DFT results

BLYP predicts that Ti₂CS MAX phase has an a-axis length of 3.256 Å and a unit-cell edge length c of 11.391 Å. In the lab, Ti2CS (P63/mmc) shows a = 3.204, c = 11.211 Å (hexagonal 211 MAX phase, ceramic).
DFT-PBEsol gives Cr₃B₄ in Immm an a-axis length of 2.921 Å, a b-axis lattice constant of 2.883 Å and a unit-cell edge length c of 12.928 Å. As measured, Cr3B4 (Immm) has a = 2.952, b = 2.986, c = 13.02 Å (diffraction, on the paper's own axes).
HSEsol predicts that rocksalt titanium nitride in Fm3̄m has an a-axis length of 4.180 Å. Experimentally, it has a = 4.23 Å.
vdW-DF3-opt2 predicts that antifluorite rubidium oxide in Fm3̄m has an a-axis length of 6.720 Å. Measurements on it find a = 6.742 Å (cubic).
revPBE+D3 gives barium magnesium fluoride (BaMgF₄) in Cmc2₁ an a-axis length of 4.152 Å, a b-axis lattice constant of 14.844 Å and a unit-cell edge length c of 5.905 Å. Experimentally, it has a = 4.129, b = 14.513, c = 5.818 Å (295 K, powder X-ray diffraction, on the paper's own axes).
BEEF-vdW gives thallium chloride (TlCl) in Pm3̄m an a-axis length of 3.961 Å. In experiments on it, a = 3.834 Å (CsCl type, 298 K).
DFT-r2SCAN predicts that half-Heusler CoZrSb has an a-axis length of 6.065 Å. In experiments on it, a = 6.068 Å (half-Heusler).
revTPSS gives zinc-blende ZnS in F-43m an a-axis length of 5.413 Å. As measured, it has a = 5.406 Å (zincblende).